[HSE06] orthorhombic copper selenophosphate (Cu3PSe4) (space group Pmn21): calculated band gap = 1.09 eV; vs experiment: optical gap = 1.4 eV (at room temperature, by diffuse reflectance, on a powder)
[r2SCAN+rVV10] Au6InAl2 (space group I4/mmm), (114) surface: surface energy per unit area = 1.05 J/m2
[r²SCAN] orthorhombic V2Te2O9 (space group Fdd2): volume per atom = 13.3 Å3/atom; vs experiment: volume = 13.21 Å³/atom (diffraction)
[PBEsol] hexagonal Sc2GeN (space group P63/mmc): K_0 = 131 GPa